Calculated properties

With HSE06, we obtain for cubic perovskite BaRuO3 (Pm-3m) (remark: doubtful) a total magnetic moment per atom of 0.41 μB/atom. In the lab, it shows a saturation moment per atom of 0.16 μB (3C cubic perovskite).